When Cs4Cu4Tl4BiSb3 (R3m) is calculated with PET-OMat-S (machine-learned potential), the Voigt–Reuss–Hill shear modulus is 11.29 GPa, the polycrystalline Young's modulus (Hill) is 28.80 GPa, the elastic tensor component C11 is 44.93 GPa, the elastic tensor component C12 is 19.77 GPa, the elastic tensor component C13 is 11.72 GPa and the elastic tensor component C33 is 26.37 GPa.

We ran PET-OMAD-S+D3(BJ) (machine-learned potential) on In2SeS (P-3m1) and found that its Voigt–Reuss–Hill shear modulus is 18.51 GPa, its polycrystalline Young's modulus (Hill) is 47.72 GPa, its elastic tensor component C11 is 72.42 GPa, its elastic tensor component C12 is 31.02 GPa, its elastic tensor component C13 is 19.40 GPa and its elastic tensor component C33 is 59.40 GPa.

We ran PET-MAD-S 1.6 (machine-learned potential) on monoclinic Ba2SrAl2As4 (C2/m, No. 12) and found that its Voigt–Reuss–Hill shear modulus is 22.35 GPa, its polycrystalline Young's modulus (Hill) is 56.13 GPa, its Poisson's ratio (Hill) is 0.256, its polycrystalline longitudinal sound velocity is 3.835 km/s, its transverse elastic wave velocity in the polycrystal is 2.198 km/s and its Debye temperature (elastic) is 237.8 K.

In experiments on SnO2 (P42/mnm), the shear modulus is 101.7 GPa, the Young's modulus is 263 GPa (298 K), the Poisson's ratio is 0.29 (single crystal, Voigt-Reuss-Hill average of ultrasonic elastic constants), the longitudinal speed of sound is 7.05 km/s and the transverse speed of sound is 3.75 km/s (rutile, polycrystal). When rutile tin(IV) oxide (P42/mnm, No. 136) is calculated with SevenNet-0 (machine-learned potential), the Voigt–Reuss–Hill shear modulus is 77.36 GPa, the polycrystalline Young's modulus (Hill) is 201.2 GPa, the relative energy E_rel (reference: Pbca structure) is -50.50 meV per atom, the Poisson's ratio (Hill) is 0.300, the polycrystalline longitudinal sound velocity is 6.397 km/s and the transverse elastic wave velocity in the polycrystal is 3.418 km/s.

When B1 yttrium(III) nitride is calculated with PET-MAD-S 1.6 (machine-learned potential), the Voigt–Reuss–Hill shear modulus is 120.2 GPa, the polycrystalline Young's modulus (Hill) is 284.0 GPa, the elastic tensor component C11 is 308.7 GPa, the elastic tensor component C12 is 68.93 GPa, the elastic tensor component C44 is 120.3 GPa and the Poisson's ratio (Hill) is 0.182.

We ran SevenNet-l3i5 (machine-learned potential) on hexagonal CeNiMg (P-62m, No. 189) and found that its Voigt–Reuss–Hill shear modulus is 17.39 GPa, its polycrystalline Young's modulus (Hill) is 47.73 GPa, its elastic tensor component C11 is 78.88 GPa, its elastic tensor component C12 is 47.44 GPa, its elastic tensor component C13 is 58.49 GPa and its elastic tensor component C33 is 77.28 GPa.

We ran PET-OMAD-S (machine-learned potential) on KAlSeS (P-1) (P-1 order with 43% unlike pairs) and found that its Voigt–Reuss–Hill shear modulus is 9.22 GPa, its polycrystalline Young's modulus (Hill) is 23.37 GPa, its ω_max(Γ) of the simulation cell is 484.2 1/cm, its energy relative to the C2 ordering is -1.296 meV per atom, its Poisson's ratio (Hill) is 0.267 and its polycrystalline longitudinal sound velocity is 3.304 km/s.

We ran PET-OMAD-S (machine-learned potential) on Zn8Ag (I4/mmm) and found that its Voigt–Reuss–Hill shear modulus is 6.58 GPa, its polycrystalline Young's modulus (Hill) is 19.35 GPa, its elastic tensor component C11 is 112.4 GPa, its elastic tensor component C12 is 108.2 GPa, its elastic tensor component C13 is 96.55 GPa and its elastic tensor component C33 is 127.2 GPa.

We ran PET-MAD-S 1.6 (machine-learned potential) on monoclinic ordered In1.25Ga0.25Al0.5NSb (Pm, No. 6) and found that its Voigt–Reuss–Hill shear modulus is 24.03 GPa, its polycrystalline Young's modulus (Hill) is 64.39 GPa, its Poisson's ratio (Hill) is 0.340, its polycrystalline longitudinal sound velocity is 4.131 km/s, its transverse elastic wave velocity in the polycrystal is 2.035 km/s and its Debye temperature (elastic) is 242.1 K.

We ran DFT-PBEsol on orthorhombic KHg2F5 (Immm, No. 71) and found that its Voigt–Reuss–Hill shear modulus is 16.45 GPa, its polycrystalline Young's modulus (Hill) is 44.60 GPa, its Poisson's ratio (Hill) is 0.355, its polycrystalline longitudinal sound velocity is 3.186 km/s and its transverse elastic wave velocity in the polycrystal is 1.508 km/s.

When tetragonal FeIr4Zn2Sn (P4/mmm, No. 123) is calculated with MACE-MPA-0 (machine-learned potential) (remark: doubtful: it relaxed to a cell whose proportions differ from the given one's by over 8%), the Voigt–Reuss–Hill shear modulus is 51.74 GPa, the polycrystalline Young's modulus (Hill) is 143.8 GPa, the elastic tensor component C11 is 321.9 GPa, the elastic tensor component C12 is 129.7 GPa, the elastic tensor component C13 is 212.5 GPa and the elastic tensor component C33 is 214.4 GPa.

We ran DFT-r2SCAN on tetragonal CaTa2O6 (calcium metatantalate) (P4/mmm, No. 123) (same cell size and shape as SrTa2O6) and found that its Voigt–Reuss–Hill shear modulus is 99.25 GPa, its polycrystalline Young's modulus (Hill) is 255.5 GPa, its elastic tensor component C11 is 427.1 GPa, its elastic tensor component C12 is 56.67 GPa and its elastic tensor component C13 is 104.4 GPa.

When tetragonal Ba4SbTe2I (I4/mmm, No. 139) is calculated with DFT-r2SCAN, the Voigt–Reuss–Hill shear modulus is 15.99 GPa, the polycrystalline Young's modulus (Hill) is 40.16 GPa, the elastic tensor component C11 is 69.42 GPa, the elastic tensor component C12 is 8.29 GPa and the elastic tensor component C13 is 8.57 GPa.

We ran PET-OMat-S (machine-learned potential) on trigonal ordered MgBe2Se1.5Te1.5 (P3m1, No. 156) and found that its Voigt–Reuss–Hill shear modulus is 25.79 GPa, its polycrystalline Young's modulus (Hill) is 66.26 GPa, its elastic tensor component C11 is 87.95 GPa, its elastic tensor component C12 is 31.36 GPa, its elastic tensor component C13 is 26.87 GPa and its elastic tensor component C33 is 118.6 GPa.

When rhombohedral ZnMn2GeO6 (R3, No. 146) is calculated with PET-OMat-S (machine-learned potential), the Voigt–Reuss–Hill shear modulus is 62.01 GPa, the polycrystalline Young's modulus (Hill) is 162.1 GPa, the elastic tensor component C11 is 280.6 GPa, the elastic tensor component C12 is 116.5 GPa, the elastic tensor component C13 is 74.18 GPa and the elastic tensor component C33 is 199.5 GPa.

When monoclinic ordered Na0.5Li0.5RuSe3 (C2, No. 5) is calculated with MACE-MPA-0 (machine-learned potential), the Voigt–Reuss–Hill shear modulus is 13.10 GPa, the polycrystalline Young's modulus (Hill) is 34.80 GPa, the Poisson's ratio (Hill) is 0.328, the polycrystalline longitudinal sound velocity is 3.063 km/s, the transverse elastic wave velocity in the polycrystal is 1.549 km/s and the Debye temperature (elastic) is 186.0 K.

When Ge4SeTe3 (Pm) is calculated with DFT-PBEsol, the Voigt–Reuss–Hill shear modulus is 32.63 GPa, the polycrystalline Young's modulus (Hill) is 78.71 GPa, the Poisson's ratio (Hill) is 0.206, the polycrystalline longitudinal sound velocity is 3.769 km/s and the transverse elastic wave velocity in the polycrystal is 2.293 km/s.

When rhombohedral Ca4N2HCl (R-3m, No. 166) is calculated with PET-OMAD-S (machine-learned potential), the Voigt–Reuss–Hill shear modulus is 43.16 GPa, the polycrystalline Young's modulus (Hill) is 104.0 GPa, the elastic tensor component C11 is 135.5 GPa, the elastic tensor component C12 is 34.87 GPa, the elastic tensor component C13 is 24.79 GPa and the elastic tensor component C33 is 96.93 GPa.

When monoclinic Si3CS8 (C2, No. 5) is calculated with SevenNet-0+D3(BJ) (machine-learned potential), the Voigt–Reuss–Hill shear modulus is 8.89 GPa, the polycrystalline Young's modulus (Hill) is 23.31 GPa, the Poisson's ratio (Hill) is 0.310, the polycrystalline longitudinal sound velocity is 3.966 km/s, the transverse elastic wave velocity in the polycrystal is 2.079 km/s and the Debye temperature (elastic) is 240.9 K.

We ran DFT-PBEsol on trigonal In3Ga3Sb2As4 (P3m1, No. 156) and found that its Voigt–Reuss–Hill shear modulus is 25.51 GPa, its polycrystalline Young's modulus (Hill) is 65.94 GPa, its elastic tensor component C11 is 84.71 GPa, its elastic tensor component C12 is 38.22 GPa, its elastic tensor component C13 is 28.97 GPa and its elastic tensor component C33 is 116.9 GPa.

When Nb2CrMn (Fm-3m) is calculated with SevenNet-l3i5 (machine-learned potential), the Voigt–Reuss–Hill shear modulus is 39.29 GPa, the polycrystalline Young's modulus (Hill) is 111.9 GPa, the elastic tensor component C11 is 317.0 GPa, the elastic tensor component C12 is 208.2 GPa, the elastic tensor component C44 is 31.55 GPa and the Poisson's ratio (Hill) is 0.424.

We ran MACE-MPA-0 (machine-learned potential) on trigonal Cr6Al2O (P-3m1, No. 164) (remark: doubtful: it relaxed to a cell whose proportions differ from the given one's by over 8%) and found that its Voigt–Reuss–Hill shear modulus is 39.21 GPa, its polycrystalline Young's modulus (Hill) is 100.5 GPa, its elastic tensor component C11 is 97.17 GPa, its elastic tensor component C12 is 58.02 GPa, its elastic tensor component C13 is 57.65 GPa and its elastic tensor component C33 is 171.6 GPa.

When Pb3S2Te (P63mc) is calculated with SevenNet-0 (machine-learned potential) (remark: doubtful: the cell is unstable against strain in DFT), the Voigt–Reuss–Hill shear modulus is 2.49 GPa, the polycrystalline Young's modulus (Hill) is 7.27 GPa, the elastic tensor component C11 is 34.17 GPa, the elastic tensor component C12 is 33.49 GPa, the elastic tensor component C13 is 22.88 GPa and the elastic tensor component C33 is 38.70 GPa.

When tetragonal ordered NaBr0.5I0.5 (P4/mmm, No. 123) is calculated with PBEsol+D3, the Voigt–Reuss–Hill shear modulus is 11.72 GPa, the polycrystalline Young's modulus (Hill) is 29.77 GPa, the relative energy E_rel (reference: Imma structure) is 6.24 meV per atom, the Poisson's ratio (Hill) is 0.270 and the polycrystalline longitudinal sound velocity is 3.185 km/s.